Simulation summary

| crystal | space group | case | experiment | functional | remark | result |
|---|---|---|---|---|---|---|
| HfS2 | - | neutral S-site vacancy in a sheet, 36-site supercell | - | hybrid DFT (HSE06) | doubtful: the step to a band edge, which was taken from another method's bands, may not hold here | calculated width of the largest electronic gap close to E_F 2.103 eV; calculated E_LUMO − E_HOMO 0.181 eV |
| SrMgO2 | Pnma | (001) surface, 11.4 Å film | - | DFT (r2SCAN) | - | ionization potential (IP) 5.75 eV |
| Pb3Sn2Se2S3 | C2/m | - | - | DFT-PBEsol | - | ΔE_f -0.50 eV/atom |
| AlN | F-43m | P substituting for N, 1 in 27 | - | DFT-PBEsol | - | lattice constant a 4.418 Å; average of the 4 shortest interatomic distances from the doping site 2.175 Å; change in cell volume per atom 2.812 % |
| rock-salt ZnO | Fm-3m | (001) surface, 13.0 Å film | - | DFT (r2SCAN) | doubtful: it includes the strain energy of another functional's geometry | surface formation energy 0.94 J/m2 |
| 4H-SiC | P63mc | - | SiC (3C, F-43m): smallest direct gap = 6.0 eV (298 K) | DFT-PBEsol | - | calculated lowest direct bandgap 3.224 eV |
| CuAu-I GaAlAs2 | - | - | - | PET-OMat-S (machine-learned potential) | - | cell volume per atom 23.7 Å3/atom |
| Hf2ZrCN2 | I4mm | - | - | DFT-PBEsol | - | B_0 272 GPa |
| Al2In4As5P | P1 | - | - | DFT-PBE | - | cell volume per atom 26.8 Å3/atom |
| In4AlAs5 | Cm | neutral In-site vacancy (site 2 of 4), 30-site supercell | - | SCAN | doubtful | net spin magnetization integrated over the cell 0.977 μ_B |
| Pt2GeSi(100) surface | Pmn21 | 5.4 Å thick film | - | DFT-PBEsol | - | E_vac − E_F 4.86 eV |
| WTaS2Se2 | P-6m2 | neutral Li interstitial defect, 24-atom cell, chemical potentials of the pure elements | - | DFT-PBE | doubtful: it includes the strain energy of another functional's geometry | E_f -1.14 eV |
| tetragonal AgGaS2(110) surface | - | 4.1 Å thick film | - | DFT-PBE | - | average nearest-neighbour interatomic distance 2.286 Å; vertical distance between the film's topmost and bottommost nuclei 3.134 Å; shortest interatomic distance 2.221 Å |
| HgMnO3 | Pm-3m | - | - | DFT-PBE | - | cell volume per atom 11.0 Å3/atom |
| Hf3TiC4 | Pm-3m | substitutional B on the C site (next to 4 Hf and 2 Ti), 1 out of 16 | - | DFT-PBEsol | - | substitutional energy 1.08 eV |
| awaruite (FeNi3) | - | (111) surface plane, 6.0 Å thick film | - | DFT-PBEsol | - | density of states within about 0.2 eV of the Fermi energy 0.998 states/eV per atom; highest spin moment of any atom 2.911 μ_B |
| HfSeS | P3m1 | Ga substituting for Hf (site 1 of 2), 1 in 8 | - | PBE+D3(BJ) | doubtful | net spin magnetization integrated over the cell 0.377 μ_B; highest spin moment of any atom 0.034 μ_B |
| KH | Fm-3m | - | volume = 23.15 Å³/atom (diffraction) | vdW-DF-C09 | - | cell volume per atom 22.0 Å3/atom |
| TiIrSi2(001) surface | P21/m | 18.1 Å thick film | - | r2SCAN+rVV10 | doubtful: it includes the strain energy of another functional's geometry | surface formation energy 2.15 J/m2 |
| Li3LaCS | P3m1 | - | - | DFT-PBE | - | lattice constant a 3.946 Å; c lattice constant 6.638 Å; volumetric mass density 3.780 g/cm³; average nearest-neighbour interatomic distance 2.376 Å; average distance between S and its 7 nearest neighbours 2.530 Å |
| CuAlNCl(11-20) surface | P3m1 | 8.1 Å thick film | - | DFT-PBE | - | average nearest-neighbour interatomic distance 1.983 Å; vertical distance between the film's topmost and bottommost nuclei 8.091 Å; shortest interatomic distance 1.774 Å |
| β-Sn3N4(0001) surface | - | 5.2 Å thick film | - | DFT-PBEsol | - | conduction band minimum below the vacuum level 5.63 eV |
| monoclinic GaAlO3(001) surface | - | 11.1 Å thick film | GaAlO3 (alloy, R-3c): band gap = 6.45 eV (film, XPS energy-loss onset) | DFT-PBE | - | calculated lowest direct bandgap 1.899 eV |
| GeSi3O8 | Cmmm | substitutional F on the O site (site 1 of 3), 1 out of 16 | - | DFT (LDA) | - | calculated width of the largest electronic gap close to E_F 2.663 eV; calculated E_LUMO − E_HOMO 0.000 eV |
| Li2RhGa(110) surface | F-43m | 8.4 Å thick film | - | DFT (r2SCAN) | doubtful: it includes the strain energy of another functional's geometry | surface formation energy 1.11 J/m2 |
| InGaSSe | R3m | sheet, 1 layer | - | PBE+D4 | doubtful | conduction band minimum below the vacuum level 4.62 eV |
| Y2Al3GaN6 | P1 | - | - | DFT-PBEsol | - | volumetric mass density 4.552 g/cm³; average nearest-neighbour interatomic distance 1.952 Å; lattice constant a 5.134 Å; b 5.776 Å; c lattice constant 5.838 Å; average distance between Al and its 4 nearest neighbours 1.895 Å |
| CoNiSi2(001) surface | P21 | 8.9 Å thick film | - | vdW-DF2 | doubtful: it includes the strain energy of another functional's geometry | surface formation energy 0.66 J/m2 |
| In2Ga2SSe3 | Cm | isolated sheet, layer number N = 1 | - | HSE06@PBE | - | calculated lowest direct bandgap 2.602 eV |
| Janus PtSSe | P3m1 | isolated sheet, 3-layer slab | - | PBE+D3(BJ) | doubtful | E_vac − E_F 4.33 eV |
| rutile VO2(100) surface | - | 9.2 Å thick film | - | DFT-PBE | - | average nearest-neighbour interatomic distance 1.839 Å; vertical distance between the film's topmost and bottommost nuclei 8.827 Å; shortest interatomic distance 1.751 Å |
| HfO2 | Pca21 | (100) surface, 5.3 Å film | bulk HfO2 (phase not stated): smallest direct gap = 5.9 eV | DFT-PBE | doubtful: the cells may differ in a second way, such as a distortion that only some of them made, so their differences needn't come from the stated change | calculated lowest direct bandgap 4.051 eV |